orthorhombic lead monoxide in Pmn2$_{1}$, isolated sheet, 3 layers thick
functional: DFT-LDA
ionization energy: 4.89 eV

hexagonal ZrSiC$_{2}$ in P6$_{3}$mc, Ta$_\text{Zr}$ defect, 1/8 substitution
functional: DFT (PBEsol)
lattice constant a: 3.336 Å
c lattice constant: 10.83 Å
⟨d⟩ from the doped site to its 4 NNs: 2.043 Å
atomic volume change ΔΩ/Ω$_{0}$: -1.013 %

chalcopyrite cadmium silicon diarsenide
functional: r2SCAN+D3(BJ)
calculated VBM–CBM gap: 1.08 eV
experimental value: band gap = 1.55 eV (chalcopyrite, 298 K, direct)

rhombohedral MgZn$_{3}$Sn$_{2}$Si$_{2}$O$_{12}$ in R3
functional: DFT (PBEsol)
remark: doubtful
directional harmonic mean hole mass ⟨1/m$_{h}$*⟩⁻¹: 2.761 m₀

hexagonal tungsten disulphide in P6$_{3}$/mmc, Te$_\text{S}$ defect, 1/16 substitution
functional: PBE+D3(BJ)
calculated maximum bandgap in the neighbourhood of the Fermi energy: 0.815 eV
calculated E$_{LUMO}$ − E$_{HOMO}$: 0.815 eV
experimental value: undoped WS2 (2H, P63/mmc): band gap = 1.35 eV

rhombohedral GeBi$_{2}$Te$_{4}$ in R3m, isolated sheet, 2 layers thick
functional: rev-vdW-DF2
mean nearest-neighbour (NN) spacing: 3.035 Å
thickness between the outermost atoms: 25.32 Å
average interlayer spacing: 14.05 Å

rhombohedral Sb2SSeTe in R3m, 2D sheet, 3 layers
functional: DFT-LDA
remark: doubtful
workfunction: 4.40 eV

β-platinum diiodide (110) surface, slab thickness = 10.3 Å
functional: HSE06@PBE
calculated E$_{g}$ (direct): 0.988 eV

Ni3S2 in R32, (0001) surface, 4.7 Å film
functional: DFT (PBEsol)
mean nearest-neighbour (NN) spacing: 2.161 Å
slab thickness between the outermost nuclei: 3.799 Å
minimum interatomic distance: 2.149 Å

orthorhombic copper germanium selenide (010) surface in Imm2, slab thickness = 17.8 Å
functional: DFT (r2SCAN)
remark: doubtful
N(E) within ~0.2 eV of E$_{F}$: 0.129 states/eV per atom

rhombohedral MgCdS$_{2}$ (11$\bar{2}$0) surface in R3m, slab thickness = 6.1 Å
functional: HSEsol
ionization energy: 6.77 eV

PbTiBr6 in R3, sheet, 4 layers
functional: DFT-LDA
remark: doubtful
ionization energy: 6.90 eV

tetragonal Fe$_{5}$Co$_{4}$Ni in P4/mmm
functional: DFT (PBEsol)
bulk modulus K: 210 GPa

orthorhombic ZrPtSi$_{2}$ in Pmn2$_{1}$
functional: DFT (PBE)
N(E) within ~0.4 eV of E$_{F}$: 0.347 states/eV per atom

rock salt zirconium monocarbide (001) surface in Fm$\bar{3}$m, slab thickness = 7.1 Å
functional: DFT-LDA
calculated VBM–CBM gap: 0.00 eV

rhombohedral CSi$_{3}$ in R3m
functional: DFT (PBE)
remark: doubtful
N(E) within ~0.4 eV of E$_{F}$: 0.200 states/eV per atom

In2GaAlSb4 in R3m, (11-20) surface, 6.8 Å film
functional: DFT (PBE)
ionization energy: 4.69 eV

cubic Al$_{3}$InSb$_{4}$ in P$\bar{4}$3m, Al$_\text{Sb}^{0}$ defect, pure-element reservoirs, 32-atom supercell
functional: DFT (r2SCAN)
remark: doubtful: it includes the strain energy of another functional's geometry
E$_{f}$: 2.40 eV

orthorhombic Hf$_{3}$TiO$_{8}$ in Fmm2, Ta$_\text{Hf}$ defect (8-fold site), 1/6 substitution
functional: vdW-DF-cx
maximum local spin moment: 0.431 μB

nickel (111) surface, slab thickness = 4.0 Å
functional: revPBE
N(E) within ~0.2 eV of E$_{F}$: 1.703 states/eV per atom
degree of spin polarisation around E$_{F}$: -79.83 %
maximum local spin moment: 0.756 μB

bismuth telluride iodide, Si$_\text{Bi}$ defect in a sheet, in-plane strain ε$_{xx}$ = ε$_{yy}$ = +0.75%, 8.33% Si
functional: hybrid DFT (HSE06)
remark: doubtful
ionization energy: 5.67 eV

O3-potassium chromium disulfide
functional: DFT (PBE)
V/N: 20.6 A^3/atom
experimental value: volume = 19.99 Å³/atom (diffraction)

manganese aluminum germanide, (100) surface slab, t ≈ 10 Å, outermost Mn atoms replaced with Fe
functional: vdW-DF2
workfunction: 4.44 eV

rhombohedral Li$_{2}$HfMoO$_{6}$ in R3
functional: DFT (PBE)
lattice constant a: 5.204 Å
c lattice constant: 13.93 Å